First-principles data

When Pb3CdSTe3 (R3m) is calculated with optB86b-vdW (remark: doubtful), the mean electron mass is 0.21 m_e. We ran MACE-MPA-0 (machine-learned potential) on Ba3La (I4/mmm) and found that its lowest optical phonon at the zone centre (negative if imaginary) is 16.63 cm⁻¹. When orthorhombic Be2Hg2MgS5 (Imm2, No. 44) is calculated with HSE06, the density is 4.981 g/cm³, the mean distance to the nearest neighbour is 2.328 Å, the lattice constant a is 3.758 Å, the lattice constant b is 3.772 Å, the lattice constant c is 28.40 Å and the mean distance from the Be site to its 4 nearest neighbours is 2.183 Å. We ran PET-OMat-S (machine-learned potential) on tetragonal B3CMn8 (P422, No. 89) (remark: doubtful: the cell and its end members may not have kept one structure) and found that its energy of mixing from Mn2B and Mn2C in the I4/mcm structure is 15.66 meV/atom. We ran LDA on TiIrGe (P-6m2) and found that its resistivity times mean free path, ρλ (in the basal plane) is 14.52 10⁻¹⁶ Ω m² and its resistivity times mean free path, ρλ (along c) is 5.949 10⁻¹⁶ Ω m². We ran HSE06 on tetragonal SiTiZn2 (P4/mmm, No. 123) ((001) biaxial strain, ε = -2%) (remark: without LO-TO splitting) and found that its top optical phonon is 364 cm-1. We ran r²SCAN+rVV10 on monoclinic SSe5W2Zr (Cm, No. 8) and found that its density is 7.383 g/cm³, its mean distance to the nearest neighbour is 2.531 Å, its lattice constant a is 14.25 Å, its lattice constant b is 3.425 Å, its lattice constant c is 8.731 Å and its β of the conventional cell is 110.8 °. We ran PBEsol on trigonal Ag2Pd3PtS6 (P-3m1, No. 164) (remark: doubtful) and found that its mean electron mass is 0.20 m_e. We ran r2SCAN on rhombohedral lanthanum gallium oxide (R-3c, No. 167) ((0001) biaxial strain, ε = +2.4%) and found that its energy relative to the unstrained cell is 16.02 meV/atom and its mean in-plane stress, positive in tension is 8.802 GPa. When hexagonal BrF2Na (P6_3/mmc, No. 194) (-0.5% uniaxial deformation along [0001]) is calculated with HSE06, the calculated smallest direct gap is 3.212 eV. When tetragonal B2InSb4Sc (I-42m, No. 121) is calculated with r2SCAN, the density of states within about 0.2 eV of the Fermi level is 0.111 states/eV per atom. We ran PET-MAD-S 1.6 (machine-learned potential) on orthorhombic zirconium(IV) molybdate (Pmn2_1, No. 31) and found that its volume is 18.1 Å³/atom. As measured, it has a volume of 17.87 Å³/atom (diffraction). When Sr3TiAl2O9 (P-3m1) (+0.5% biaxial strain in the (0001) plane) is calculated with MACE-MPA-0 (machine-learned potential), the lowest optical phonon at the zone centre (negative if imaginary) is 107.0 cm⁻¹. We ran PBEsol on orthorhombic GeSi2Ti2 (Immm, No. 71) and found that its energy of formation is -0.56 eV/atom. We ran PBEsol on Hg3Mg3S5Te (P3m1) and found that its volume is 25.3 Å³/atom. When tetragonal Ga2LaPdZn (I-4m2, No. 119) is calculated with PBEsol, the lowest optical phonon at the zone centre (negative if imaginary) is 29.10 cm⁻¹. We ran LDA on hexagonal BaPd2 (P6/mmm, No. 191) and found that its elastic Debye temperature is 210.1 K. When tetragonal AsYZr (I4/mmm, No. 139) is calculated with LAK, the calculated band gap is 0.00 eV. We ran PBEsol on monoclinic KNa2OPS3 (Cm, No. 8) (1.5 GPa) (remark: doubtful: it relaxed to a cell whose proportions differ from the given one's by over 8%) and found that its lowest optical phonon at the zone centre (negative if imaginary) is 68.45 cm⁻¹, its mean electronic relative permittivity is 3.789 and its long-wavelength refractive index (mean over directions) is 1.946. We ran vdW-DF-C09 on rhombohedral Cu2Zn3 (R-3m, No. 166) and found that its density of states within about 0.2 eV of the Fermi level is 0.201 states/eV per atom. We ran r2SCAN on trigonal copper indium disulfide (P3m1, No. 156) and found that its energy of formation is -0.56 eV/atom. Experiment gives CuInS2 (I-42d) a formation enthalpy of -222 kJ/mol, or -0.574 eV per atom (give or take 0.034, from 902 to 1,110 K, by Knudsen-cell mass spectrometry). When hexagonal GaMg4Pt2Si (P-6m2, No. 187) is calculated with r2SCAN, the lattice constant a is 4.316 Å, the lattice constant c is 8.563 Å, the density is 7.035 g/cm³ and the mean distance to the nearest neighbour is 2.660 Å. When orthorhombic Cs3S2Se2Ta (Fmm2, No. 42) ((001) biaxial strain, ε = -2%) is calculated with PBEsol, the energy relative to the unstrained cell is 3.729 meV/atom and the mean in-plane stress, positive in tension is -0.823 GPa. We ran SevenNet-l3i5 (machine-learned potential) on RuPdAl2 (Fm-3m) and found that its energy of formation is -0.83 eV/atom. We ran PBEsol on scheelite-type barium tungsten oxide (strained +3.6% in shear between [110] and [001]) and found that its lowest optical phonon at the zone centre (negative if imaginary) is 57.62 cm⁻¹. When trigonal Cd4Hg3MgTe8 (P3m1, No. 156) is calculated with r2SCAN, the density is 6.181 g/cm³, the mean distance to the nearest neighbour is 2.834 Å, the lattice constant a is 4.632 Å, the lattice constant c is 30.32 Å and the mean distance from the Te site to its 4 nearest neighbours is 2.838 Å. When tetragonal Bi4KRb3Sr4 (I4mm, No. 107) ((001) biaxial strain, ε = +3.6%) is calculated with SCAN, the calculated band gap is 0.80 eV. When tetragonal In2NbTi3 (P4/mmm, No. 123) (10 GPa) is calculated with HSE06, the density of states within about 0.2 eV of the Fermi level is 0.383 states/eV per atom. We ran PBEsol on ScGa2AlN4 (Amm2) and found that its mean electron mass is 0.25 m_e. When monoclinic Cl4GaSeTa (C2, No. 5) (-3% axial strain along [100] at fixed cross-section) is calculated with rVV10, the lowest optical phonon at the zone centre (negative if imaginary) is 31.22 cm⁻¹. We ran LDA on BaO4 (C2/c) and found that its energy of formation is -1.47 eV/atom. When monoclinic O4Rb4Ru (C2/m, No. 12) is calculated with HSE06, the energy of formation is -1.19 eV/atom.